First-principles data

[r2SCAN meta-GGA] defect chalcopyrite ZnAl2Te4: volume per atom = 31.1 Å³/atom
[r2SCAN meta-GGA] tetragonal LaRuGa (P4/nmm): volume per atom = 22.9 Å³/atom
[r2SCAN meta-GGA] cubic FeNiAl2 (Fm-3m): volume per atom = 11.8 Å³/atom
[r²SCAN+rVV10] PbTi(BO3)2 (R-3): volume per atom = 11.3 Å³/atom
[r2SCAN meta-GGA] orthorhombic NaVO3·H2O (Pna2_1): volume per atom = 11.2 Å³/atom
[r2SCAN meta-GGA] rhombohedral Mo3Re2Os2C4 (R3m): volume per atom = 11.3 Å³/atom
[HSE06+D3] trigonal ThAl2As2Te2 (P-3m1): volume per atom = 29.3 Å³/atom
[DFT (PBE)] tetragonal BaSi (I4_1/amd): volume per atom = 32.1 Å³/atom; vs experiment: BaSi (Cmcm): volume = 30.97 Å³/atom (diffraction)
[DFT (PBE)] hexagonal CsPt (P6_3/mmc): volume per atom = 38.0 Å³/atom
[r²SCAN+rVV10] rhombohedral Hf9Pb2C8 (R-3m): volume per atom = 14.7 Å³/atom
[r2SCAN meta-GGA] hexagonal Tl2ThF6 (P-62m): volume per atom = 17.4 Å³/atom
[r2SCAN meta-GGA] ZnSnP14 (Pnma): volume per atom = 21.2 Å³/atom
[r2SCAN meta-GGA] tetragonal SrTi6Rh4 (P4/nmm): volume per atom = 18.0 Å³/atom
[DFT (PBE)] tetragonal Ba4Y3Pb4 (P-42m): volume per atom = 41.1 Å³/atom
[r²SCAN+rVV10] trigonal CaHf4C3Bi2 (P-3m1): volume per atom = 17.7 Å³/atom
[r2SCAN meta-GGA] orthorhombic ReMnIr2 (Pmm2): volume per atom = 14.0 Å³/atom
[DFT (PBEsol)] monoclinic KBi2CuS4 (P2/m): volume per atom = 24.1 Å³/atom; vs experiment: KBi2CuS4 (Cmc21): volume = 24.71 Å³/atom (diffraction)
[r2SCAN meta-GGA] orthorhombic LaCoNi (Imma): volume per atom = 16.5 Å³/atom
[DFT (PBE)] rocksalt ThP: volume per atom = 25.1 Å³/atom; vs experiment: volume = 24.69 Å³/atom (diffraction)
[r2SCAN meta-GGA] triclinic CaBi2ThO6 (P-1): volume per atom = 16.6 Å³/atom
[r2SCAN meta-GGA] orthorhombic KCaBi2O6 (Pmc2_1): volume per atom = 14.5 Å³/atom
[r2SCAN meta-GGA] Mg3NF3 (Pm-3m): volume per atom = 10.7 Å³/atom; vs experiment: volume = 10.71 Å³/atom (diffraction)
[r2SCAN meta-GGA] K2ZrO3 (P63/mcm): volume per atom = 15.3 Å³/atom; vs experiment: K2ZrO3 (Pnma): volume = 18.20 Å³/atom (diffraction)
[DFT (PBE)] orthorhombic CaPtGe (Pnma): volume per atom = 20.1 Å³/atom; vs experiment: volume = 19.59 Å³/atom (diffraction)
[r2SCAN meta-GGA] orthorhombic BaCdZnF6 (Cmcm): volume per atom = 14.0 Å³/atom
[r2SCAN meta-GGA] trigonal BaMo2As2 (P-3m1): volume per atom = 23.4 Å³/atom
[r2SCAN meta-GGA] trigonal Ni2ZnGe2 (P-3m1): volume per atom = 13.7 Å³/atom
[vdW-DF-cx] BaHgI (R-3m): volume per atom = 38.2 Å³/atom
[r2SCAN meta-GGA] LaTi3SnBi3 (Fmmm): volume per atom = 24.4 Å³/atom
[r2SCAN meta-GGA] Mg2ScNbO6 (R3): volume per atom = 10.9 Å³/atom
[r2SCAN meta-GGA] tetragonal AlPa2GeTe2 (P-4m2): volume per atom = 25.7 Å³/atom
[r2SCAN meta-GGA] vacancy-ordered double perovskite Rb2TeCl6: volume per atom = 30.4 Å³/atom; vs experiment: volume = 29.66 Å³/atom (diffraction)